First-principles data

formula  symmetry  case  functional  result  measured
LaRu$_3$Rh$_3$As$_4$  P-6m2, No. 187  -  LDA  density 10.44 g/cm³; electronic DOS g(E$_F$) 0.52 per eV per atom  -
ScIr3Sn2  P-6m2  -  r2SCAN  heat of formation -0.39 eV per atom  -
NaSr$_2$SbTe  P4/nmm, No. 129  (001) facet  r2SCAN+rVV10  E$_{vac}$ − E$_{VBM}$ 3.94 eV  -
KLaHf$_2$Au$_4$Ga$_4$  P-6m2, No. 187  -  r2SCAN+rVV10, with faces that a learned potential relaxed and DFT didn't  nanoparticle formation energy ΔE$_f$ at a size of 5 nm, using slab models relaxed only with a machine-learned interatomic potential -0.402 eV per atom  -
NiPtAl$_2$  Fm-3m, No. 225  (211) facet, spin-restricted  r2SCAN+rVV10  work function 4.65 eV  -
Ca$_3$B$_2$N$_4$  Pm-3m, No. 221  -  r2SCAN  density 2.59 g/cm³; formation energy with respect to competing phases 27 meV per atom; cohesive energy per atom 5.53 eV per atom  Ca3B2N4 (β, cubic, Im-3m): density = 2.511 g/cm³ (calculated from X-ray cell)
ordered Ta$_{0.25}$Nb$_{0.75}$N  P-6m2, No. 187  (11-20) facet  r2SCAN  work function 4.58 eV  -
Ni$_6$GeP$_2$  P-62c, No. 190  (10-12) facet, spin-restricted  LDA  work function 5.02 eV  -
ZnGeN$_2$  Pca2$_1$, No. 29  -  HSE06  computed electronic band gap 3.14 eV  ZnGeN2 (orthorhombic, Pna21): band gap = 3.3 eV (direct)
WSeS  P6$_3$mc, No. 186  -  HSE06+D3  computed smallest valence-to-conduction band separation at the same k-point 2.29 eV; computed band gap with SOC 1.11 eV; density 9.18 g/cm³; formation energy with respect to competing phases 6 meV per atom  WSeS (P3m1): optical gap = 1.9 eV (film, 1 layer, 0 K, photoluminescence); WSeS (alloy, P63/mmc): optical gap = 1.77 eV (1 layer, micro-photoluminescence peak)
Be$_6$BN$_4$  R3m, No. 160  (11-20) facet  r2SCAN  E$_{surf}$ 1.78 J/m2  -
Lu$_3$TaO$_7$  P1, No. 1  -  r2SCAN  heat of formation -3.66 eV per atom  -